Computed values

AM05 gives LiH3Se2O6 [Pc, #7] a cell length a of 5.522 Å, a b-axis lattice constant of 8.180 Å, a unit-cell edge length c of 7.059 Å and a crystallographic angle β of 122.53 degrees.

In the lab, BaSn2S5 (Pccn) shows a volume of 25.21 Å³/atom (293 K, diffraction). r²SCAN gives BaSn2S5 (barium tin sulfide) [Pccn, #56] an atomic volume of 26.0 A^3/atom.

As measured, AsSeI (P21/c) has a volume of 30.09 Å³/atom (diffraction). HSE06 predicts that AsSeI [P21/c, #14] has an atomic volume of 34.5 A^3/atom.

AM05 predicts that marcasite RuP2 has an enthalpy of formation of -0.70 eV atom⁻¹.

Experiment gives Pd3Pb (Pm-3m) a volume of 16.16 Å³/atom (diffraction). LAK predicts that Pd3Pb [Pm-3m] has an atomic volume of 18.5 A^3/atom.

MS2 predicts that KCN [Pmmn, #59] has an atomic volume of 22.6 A^3/atom.

Measurements on TmTe (Fm-3m) find a C44 of 18.6 GPa (single crystal, 300 K). LDA+U gives rock-salt TmTe [Fm-3m, #225] (4f in valence) a c33 of 121 GPa, a c44 of 21.0 GPa and a c66 of 21.0 GPa.

optB86b-vdW gives GdAs [Fm-3m] a net magnetization of 3.50 μB per atom.